Simulation summary

HSEsol predicts that a (11$\bar{2}$0)-oriented rhombohedral K$_{4}$BeP$_{2}$ surface [R$\bar{3}$m, rhombohedral] (8.3 Å thick layer) has a calculated min. direct gap of 0.815 eV.

HSEsol+SOC gives CaTi2WO8 [C2/m] a calculated min. direct gap of 3.662 eV.

r2SCAN+D3(BJ)-ATM predicts that a (100)-oriented orthorhombic silver copper sulfide surface [Pnma, orthorhombic] (4.0 Å thick layer) has a calculated min. direct gap of 0.188 eV. Experiment gives bulk AgCuS (room-temperature orthorhombic (beta), Cmc21) a band gap of 1.25 eV (powder, 300 K, diffuse reflectance).

HSE06 hybrid DFT gives the (110) surface of Li4UO5 [I4/m] (4.7 Å film) a calculated min. direct gap of 4.259 eV.

r2SCAN meta-GGA gives a (10$\bar{1}$0)-oriented phenacite-type germanium nitride surface (13.9 Å thick layer) a calculated min. direct gap of 2.262 eV.

HSE06 hybrid DFT predicts that an isolated sheet of orthorhombic lead cyanamide [Pnma, orthorhombic] (2 monolayers) has a calculated min. direct gap of 2.990 eV.

N12-SX gives an isolated sheet of monoclinic Hf$_{4}$PtS$_{10}$ [C2/m, monoclinic] (1 layer thick) a calculated min. direct gap of 2.227 eV.

HSE06 hybrid DFT predicts that a (11$\bar{2}$0)-oriented hexagonal FrPbCO$_{3}$F surface [P$\bar{6}$m2, hexagonal] (10.8 Å thick layer) (remark: doubtful: the cells may differ in a second way, such as a distortion that only some of them made, so their differences needn't come from the stated change) has a calculated min. direct gap of 4.666 eV.